First-principles data

Calculations on Xe (P63/mmc) with HSE06+D3 yield a mean electron effective mass of 0.45 electron masses.
Calculations on SrSnO3 (Imma) (-2% biaxial strain in the (100) plane) with PBEsol yield a mean electron effective mass of 0.35 electron masses.
With LDA, we obtain for MgSc2Se2S2 (C2) a mean electron effective mass of 1.16 electron masses.
Calculations on InVO4 (I41/a) with HSE06 yield a mean electron effective mass of 1.01 electron masses.
Calculations on C17H22B10 (P-1) (at 0.5 GPa) with r2SCAN+D3(BJ) (remark: doubtful: the cell isn't fully relaxed) yield a mean electron effective mass of 4.64 electron masses.
With PBEsol, we obtain for AgAuGa2S4 (P2221) a mean electron effective mass of 0.08 electron masses.
Calculations on bismuthinite (Bi2S3) (Pnma) (+3% biaxial strain in the (100) plane) with r2SCAN+D3(BJ) yield a mean electron effective mass of 0.46 electron masses. As measured, Bi2S3 (Pnma) has an electron mass of 0.76 m_e (polycrystal, 3.4e+19 carriers per cm³, 295 K).
Calculations on InAl2BN4 (Cm) with PBEsol yield a mean electron effective mass of 0.27 electron masses.
Calculations on CdI2-type SiS2 (P-3m1) (at 2 GPa) with r2SCAN+D3(BJ) yield a mean electron effective mass of 0.36 electron masses.
Calculations on Hf2CN4 (P-3m1) (+1% biaxial strain in the (0001) plane) with SCAN+rVV10 yield a mean electron effective mass of 0.94 electron masses.
With r2SCAN, we obtain for K4HgP2 (R-3m) (+1% biaxial strain in the (11-20) plane) a mean electron effective mass of 0.31 electron masses.
Calculations on LiVSe2 (R3m) (biaxially strained by +1.5% in the (0001) plane, cell otherwise fixed) with LDA yield a mean electron effective mass of 1.07 electron masses.